First-principles data

Within PBE+D3(BJ), CdInS2Br (C2/m) (on the lattice of CdBiS2Br) is found to have a calculated energy band gap of 0.85 eV.
GaAl5P3As3 (P3m1, no. 156) was studied in HSE06, where its calculated energy band gap equals 1.88 eV.
ordered CdS0.5Se0.5 (P4/mmm, no. 123) was studied in HSE06, where its calculated energy band gap equals 0.49 eV.
Ge2SiN4 (P2_1/m, no. 11) (+1% uniaxial strain along [100]) was studied in HSE06@PBE, where its calculated energy band gap equals 4.21 eV.
Within r2SCAN+D3(BJ), Bi2O3 (Fd-3m, no. 227) (+1% biaxial strain in the (111) plane) is found to have a calculated energy band gap of 2.97 eV. In the lab, Bi2O3 (phase not stated) shows a band gap of 2.8 eV (n-type).
Within PBE0, CuPt-ordered InP0.5As0.5 (R3m, no. 160) is found to have a calculated energy band gap of 1.49 eV.
Within LAK, HfV2C2Si (P3m1, no. 156) (-3.6% biaxial strain in the (0001) plane) is found to have a calculated energy band gap of 0.00 eV.
Within GW (G0W0@PBE), stishovite (SiO2) is found to have a calculated energy band gap of 7.50 eV. In experiments on it, the optical gap is 8.75 eV (single crystal, 290 K, optical absorption threshold).
Within HSE06@PBE, Ga5AlAs6 (C222, no. 21) (+1% biaxial strain in the (001) plane) is found to have a calculated energy band gap of 0.87 eV.
Within rev-vdW-DF2, AlPSe3 (R-3, no. 148) is found to have a calculated energy band gap of 0.00 eV.
Cd2FeClBr5 (P3m1, no. 156) (-2.25% biaxial strain in the (0001) plane) was studied in HSE06, where its calculated energy band gap equals 0.00 eV.
Within LDA, Hf2CN (Pm, no. 6) is found to have a calculated energy band gap of 0.00 eV.
Within HSE06@PBE, Sn2ZnF6 (Immm, no. 71) is found to have a calculated energy band gap of 4.15 eV.
La2CoCuSb4 (P-4m2, no. 115) (+1.5% biaxial strain in the (001) plane) was studied in PBEsol, where its calculated energy band gap equals 0.00 eV.
Sc2MnSe4 (Fd-3m) (-4.5% uniaxial strain along [001]) was studied in r²SCAN, where its calculated energy band gap equals 0.57 eV.
Within r²SCAN, Na2CdSnO4 (P-6m2, no. 187) is found to have a calculated energy band gap of 0.83 eV.